Computed values

With DFT-r2SCAN, we obtain for tetragonal RuFeSr2O4 (No. 139) a largest atomic moment of 3.25 μB, a magnetisation of 0.00 T and a lead of parallel spins over the best other order of -9 meV per magnetic atom.
Calculations on LaZr2Zn9 (R-3m) with DFT-r2SCAN yield a largest atomic moment of 0.61 μB, a magnetisation of 0.13 T, a size of the spin polarisation at Fermi level of 27 % and a lead of parallel spins over the best other order of 10 meV per magnetic atom.
Calculations on hexagonal Ga2Eu (No. 194) with DFT-r2SCAN yield a largest atomic moment of 6.78 μB, a magnetisation of 1.23 T, a size of the spin polarisation at Fermi level of 72 % and a lead of parallel spins over the best other order of 14 meV per magnetic atom.
With DFT-r2SCAN, we obtain for orthorhombic Pb2RhGd (No. 63) a largest atomic moment of 7.07 μB, a magnetisation of 0.00 T, a size of the spin polarisation at Fermi level of 0.0 % and a lead of parallel spins over the best other order of -7 meV per magnetic atom.
With DFT-r2SCAN, we obtain for monoclinic Os3Ni2Hf3B2 (No. 10) a largest atomic moment of 0.21 μB, a magnetisation of 0.00 T, a size of the spin polarisation at Fermi level of 0.0 % and a lead of parallel spins over the best other order of -1 meV per magnetic atom.
Calculations on Fe2O(PO4) (I41md) with DFT-r2SCAN yield a largest atomic moment of 3.71 μB, a magnetisation of 0.00 T and a lead of parallel spins over the best other order of -85 meV per magnetic atom. Experimentally, Fe2O(PO4) (Pnma) has an ordered moment of 4.22 μB (for Fe, the larger of two iron sites, at 12.1 K).
With r²SCAN+U+rVV10, we obtain for cubic TiRbCl3 (No. 221) a largest atomic moment of 1.56 μB, a magnetisation of 0.00 T and a lead of parallel spins over the best other order of -34 meV per magnetic atom.
With r²SCAN+U, we obtain for MnFeNbO6 (R3) a largest atomic moment of 3.97 μB, a magnetisation of 0.23 T and a lead of parallel spins over the best other order of -76 meV per magnetic atom.
With DFT-r2SCAN, we obtain for CsFe4S4I (Cmmm) a largest atomic moment of 2.94 μB, a magnetisation of 0.00 T and a lead of parallel spins over the best other order of -349.8 meV per magnetic atom.
Calculations on K3Mn2O8 (R-3m) with r²SCAN+U (remark: the magnetic order is undecided) yield a largest atomic moment of 0.49 μB, a magnetisation of 0.06 T, a size of the spin polarisation at Fermi level of 100 % and a lead of parallel spins over the best other order of 2 meV per magnetic atom.
With r²SCAN+rVV10, we obtain for triclinic MoO3H3 (No. 2) a largest atomic moment of 1.10 μB, a magnetisation of 0.00 T and a lead of parallel spins over the best other order of -116 meV per magnetic atom.
With DFT-PBE, we obtain for monoclinic EuKGeS4 (No. 4) a largest atomic moment of 6.38 μB, a magnetisation of 0.37 T, a size of the spin polarisation at Fermi level of 98 % and a lead of parallel spins over the best other order of 2 meV per magnetic atom.
Calculations on orthorhombic nickel trifluoride (No. 74) with r²SCAN+U yield a largest atomic moment of 1.34 μB, a magnetisation of 0.19 T, a size of the spin polarisation at Fermi level of 100 % and a lead of parallel spins over the best other order of 23 meV per magnetic atom.
Calculations on Mn(OH)3·H2O (P21) with r²SCAN+U+rVV10 yield a largest atomic moment of 3.38 μB, a magnetisation of 0.64 T and a lead of parallel spins over the best other order of 1 meV per magnetic atom.
Calculations on monoclinic Ni5O6 (No. 8) with r²SCAN+U yield a largest atomic moment of 1.88 μB, a magnetisation of 0.00 T, a size of the spin polarisation at Fermi level of 100 % and a lead of parallel spins over the best other order of -55.8 meV per magnetic atom.
Calculations on cubic TcNiBa2O6 (No. 225) with r²SCAN+U yield a largest atomic moment of 1.73 μB, a magnetisation of 0.27 T, a size of the spin polarisation at Fermi level of 100 % and a lead of parallel spins over the best other order of 12.7 meV per magnetic atom.
With r²SCAN+U, we obtain for BaLa3Fe4O12 (Cm) (remark: the magnetic order is undecided) a largest atomic moment of 3.90 μB, a magnetisation of 0.43 T, a size of the spin polarisation at Fermi level of 100 % and a lead of parallel spins over the best other order of -76 meV per magnetic atom.
With DFT-r2SCAN, we obtain for tetragonal IrRhO4 (No. 109) (remark: the magnetic order is undecided) a largest atomic moment of 0.09 μB, a magnetisation of 0.05 T, a size of the spin polarisation at Fermi level of 8 % and a lead of parallel spins over the best other order of 1.2 meV per magnetic atom.
Calculations on orthorhombic CrSc2FeN4 (No. 69) with HSE06+D3 yield a largest atomic moment of 3.86 μB and a magnetisation of 0.00 T.
Calculations on orthorhombic ZnMn2Li3P3 (No. 44) with r²SCAN+rVV10 yield a largest atomic moment of 3.78 μB, a magnetisation of 0.00 T and a lead of parallel spins over the best other order of -535 meV per magnetic atom.
With DFT-r2SCAN, we obtain for orthorhombic Fe4Mn2Cs3As6 (No. 71) a largest atomic moment of 3.69 μB, a magnetisation of 0.00 T, a size of the spin polarisation at Fermi level of 0.0 % and a lead of parallel spins over the best other order of -396.7 meV per magnetic atom.
Calculations on trigonal Co6H (No. 162) with DFT-r2SCAN yield a largest atomic moment of 1.79 μB, a magnetisation of 1.84 T, a size of the spin polarisation at Fermi level of 65 % and a lead of parallel spins over the best other order of 137 meV per magnetic atom.
Calculations on tetragonal MnCoCu2S4 (No. 121) with DFT-r2SCAN yield a largest atomic moment of 3.54 μB, a magnetisation of 0.00 T, a size of the spin polarisation at Fermi level of 100 % and a lead of parallel spins over the best other order of -244 meV per magnetic atom.
With DFT-r2SCAN, we obtain for triclinic Co15Y2Li2 (No. 1) a largest atomic moment of 1.90 μB, a magnetisation of 1.15 T, a size of the spin polarisation at Fermi level of 52 % and a lead of parallel spins over the best other order of 59 meV per magnetic atom.
Calculations on orthorhombic TiMnNiO4 (No. 74) with r²SCAN+U yield a largest atomic moment of 4.00 μB, a magnetisation of 0.45 T and a lead of parallel spins over the best other order of -34 meV per magnetic atom.
With DFT-r2SCAN, we obtain for cubic ZnAg2Gd (No. 225) a largest atomic moment of 7.16 μB, a magnetisation of 1.11 T, a size of the spin polarisation at Fermi level of 13 % and a lead of parallel spins over the best other order of 4 meV per magnetic atom.
With DFT-r2SCAN, we obtain for triclinic Fe3Cu3Ge2S10 (No. 1) a largest atomic moment of 3.43 μB, a magnetisation of 0.00 T and a lead of parallel spins over the best other order of -338 meV per magnetic atom.
Calculations on K2Ra2V3F12 (P-3m1) with r²SCAN+rVV10 (remark: the magnetic order is undecided) yield a largest atomic moment of 2.09 μB, a magnetisation of 0.00 T and a lead of parallel spins over the best other order of -266 meV per magnetic atom.
Calculations on rhombohedral CoCuF6 (No. 148) with DFT-HSE06 yield a largest atomic moment of 1.29 μB, a magnetisation of 0.27 T and a lead of parallel spins over the best other order of 49 meV per magnetic atom.
With DFT-r2SCAN, we obtain for hexagonal Bi3CuSm3La2 (No. 193) (remark: 4f moments left out; the magnetic order is undecided) a largest atomic moment of 0.09 μB, a magnetisation of 0.04 T, a size of the spin polarisation at Fermi level of 3 % and a lead of parallel spins over the best other order of 2 meV per magnetic atom.
With DFT-HSE06, we obtain for Na2RuTaO6 (P21/c) a largest atomic moment of 1.56 μB, a magnetisation of 0.00 T and a lead of parallel spins over the best other order of -91 meV per magnetic atom.
With DFT-r2SCAN, we obtain for orthorhombic MnLi2Cl4 (No. 74) a largest atomic moment of 4.43 μB, a magnetisation of 0.00 T and a lead of parallel spins over the best other order of -3 meV per magnetic atom.